First-principles data

Within HSE06 hybrid DFT, chalcopyrite MgSiAs2 [I-42d] (-1.5% biaxial strain in the (001) plane) is found to have a computed energy band gap of 1.96 eV. Experimentally, unstrained MgSiAs2 (I-42d) has a band gap of 1.83 eV. Ir3Fe [R-3m] was studied in HSE06 hybrid DFT, where its computed energy band gap equals 0.00 eV. Within AM05, Ti4SiC2S [P-6m2] is found to have a computed energy band gap of 0.00 eV. InGa2P3 [P3m1] (+1.6% biaxial strain in the (0001) plane, other dimensions held) was studied in HSE06 hybrid DFT, where its computed energy band gap equals 1.69 eV. Within TPSS, CuMgP [P6_3mc] is found to have a computed energy band gap of 0.50 eV. Al3Ti3Si2C4 [P-3m1] was studied in HSE06 hybrid DFT, where its computed energy band gap equals 0.00 eV. Ca2SrNSb [P4/mmm] was studied in WC, where its computed energy band gap equals 0.21 eV. ZnCdO2 [I-42d] was studied in HSE06 hybrid DFT, where its computed energy band gap equals 1.48 eV. Within HSE06 hybrid DFT, Al4P3Sb [R3m] is found to have a computed energy band gap of 0.68 eV. GaGdO3 [R3c] was studied in r2SCANh, where its computed energy band gap equals 5.66 eV. BiKFr2H2F4 [I4/mmm] was studied in r2SCAN meta-GGA, where its computed energy band gap equals 2.65 eV. AlPd2La [Pmmn] was studied in HSE12s+SOC, where its computed energy band gap equals 0.00 eV.